Simulation summary

According to LDA, W3NbS3Se5 (space group Pm, no. 6) (+3.6% biaxial strain in (001), no Poisson relaxation) has a density of states within about 0.4 eV of the Fermi energy of 0.240 states/eV per atom. According to PBEsol, pyrochlore Mn2Y2O7 (uniaxial strain ε = -1.5% along [001]) has a volume of 10.8 Å^3/atom. Experimentally, unstrained Mn2Y2O7 (Fd-3m) has a volume of 11.03 Å³/atom (diffraction).